AuGaTe2 in I4/mcm; GGA-PBEsol; cell volume per atom 25.2 A^3/atom
ordered MoS$_{0.25}$Se$_{0.25}$Te$_{1.5}$ in Pm, uniaxial strain ∥ [010]: -1.5%; rev-vdW-DF2; cell volume per atom 23.7 A^3/atom
Au$_{4}$NCl in I$\bar{4}$m2; GGA-PBEsol; cell volume per atom 17.8 A^3/atom
W$_{2}$VSi$_{6}$ in C2/m; GGA-PBEsol; cell volume per atom 13.2 A^3/atom
Cs$_{2}$MnTe$_{2}$ in Ibam, uniaxial strain ∥ [010]: -4.5%; GGA-PBEsol; cell volume per atom 41.0 A^3/atom; vs experimental value: unstrained Cs2MnTe2 (Ibam): volume 43.20 Å³/atom (diffraction)
TiGe in F$\bar{4}$3m; PET-OMat-S (machine-learned potential); cell volume per atom 25.0 A^3/atom
Sr₂RuSnO₆ in P4/mmm; SevenNet-0 (machine-learned potential); cell volume per atom 13.3 A^3/atom
HfSSe in P3m1; DFT-LDA; cell volume per atom 22.0 A^3/atom
Ba$_{2}$ScNbO$_{6}$ in P4/mmm, P4/mmm-type order, 67% pairs of dissimilar atoms; GGA-PBEsol; cell volume per atom 13.8 A^3/atom
ordered Cd$_{0.5}$Zn$_{0.5}$S in P3m1; SevenNet-l3i5 (machine-learned potential); cell volume per atom 23.1 A^3/atom
TiSiC$_{2}$ in R3m; GGA-PBEsol; cell volume per atom 11.6 A^3/atom
ordered MgSn$_{0.5}$Si$_{0.25}$Ge$_{0.25}$O$_{3}$ in R3; GGA-PBE; cell volume per atom 10.4 A^3/atom